At the DFT-PBEsol level, Be₄La₂YScO₁₀ [P1, triclinic] shows a volume of 11 Å³ per atom. According to MACE-MPA-0+D3(BJ) (machine-learned potential), trigonal selenium ([112̄0] axis strained uniaxially by -1%) has a volume of 29 Å³ per atom. When unstrained Se (P3121) is measured, the volume is 27.26 Å³/atom (diffraction). According to CHGNet 0.3.0+D3(BJ) (machine-learned potential), Cd₂SSe [P3m1, trigonal] has a volume of 27 Å³ per atom. According to PBE+D3(BJ), Al₃B₃N₄P₂ [Amm2, orthorhombic] has a volume of 13 Å³ per atom. At the PET-OMat-S (machine-learned potential) level, A15 V₃Sn (biaxial ε∥ = +1.5%, (001) plane) shows a volume of 15 Å³ per atom. As measured, unstrained V3Sn (Pm-3n) has a volume of 15.23 Å³/atom (diffraction). According to DFT (r2SCAN), Pb2Si2CGe3 [Pm] has a volume of 23 Å³ per atom. According to DFT-PBEsol, In₃GaAl₂Sb₆ [Cm, monoclinic] has a volume of 32 Å³ per atom. According to AM05, Ti₃CrMo₂N₆ [P6̄, hexagonal] (biaxial ε∥ = +1.5%, (0001) plane) has a volume of 10 Å³ per atom. According to DFT (LDA), Pb₃ZrTi₂O₉ [Pmm2, orthorhombic] ([100] axis strained uniaxially by -0.75%) has a volume of 13 Å³ per atom. At the DFT-PBEsol level, omega-Zr [P6/mmm] shows a volume of 22 Å³ per atom. Experimentally, Zr (Im-3m) has a volume of 23.72 Å³/atom (diffraction). According to PBE+D3(BJ), NbW₂MoS₈ [Pmm2, orthorhombic] has a volume of 18 Å³ per atom. According to DFT-PBE, lanthanum cobaltite (LaCoO₃) [Imma, orthorhombic] (spin polarization neglected) has a volume of 11 Å³ per atom. Measurements on LaCoO3 (Pm-3m) find a volume of 11.15 Å³/atom (diffraction). According to PBE+U, LiCr₂Te₂O₁₀ [C2/m, monoclinic] has a volume of 15 Å³ per atom. At the PET-MAD-S 1.6 (machine-learned potential) level, In₃Al₂NSb₄ [R3m, rhombohedral] shows a volume of 29 Å³ per atom. According to DFT-PBEsol, Ti₃Ta₅C₄ [P3m1, trigonal] ([0001] axis strained uniaxially by -1.5%) has a volume of 13 Å³ per atom. At the DFT-PBE level, Ag₅CuSn₂ [Pm, monoclinic] shows a volume of 18 Å³ per atom. At the PET-OMAD-S (machine-learned potential) level, Ni₄SiGe₃ [Pm, monoclinic] (biaxial ε∥ = +1%, (001) plane) shows a volume of 13 Å³ per atom. At the PET-OMAD-S (machine-learned potential) level, BaCdSb2 [I4/mmm] (-1.5% biaxial strain in the (001) plane) shows a volume of 30 Å³ per atom. At the PBE+D3(BJ) level, wurtzite indium phosphide [P6₃mc, hexagonal] shows a volume of 26 Å³ per atom. Measurements on InP (F-43m) find a volume of 25.27 Å³/atom (diffraction). According to DFT-PBEsol, NaCl-type lutetium bismuthide ([111] axis strained uniaxially by +0.8%) has a volume of 29 Å³ per atom. According to PET-OMAD-S (machine-learned potential), CsAlMo2O8 [P-3m1] (at 1.5 GPa) has a volume of 17 Å³ per atom. As measured, CsAlMo2O8 (P-3m1) at ambient pressure has a volume of 17.87 Å³/atom (diffraction). At the PBE+U level, AgFeSi2O6 [C2/c] shows a volume of 12 Å³ per atom. At the PET-OMAD-S (machine-learned potential) level, Cd8S7Se [P3m1] shows a volume of 25 Å³ per atom. According to PET-MAD-S 1.6+D3(BJ) (machine-learned potential), wurtzite cadmium sulfide [P6₃mc, hexagonal] has a volume of 25 Å³ per atom. Measurements on it find a volume of 25.12 Å³/atom (diffraction).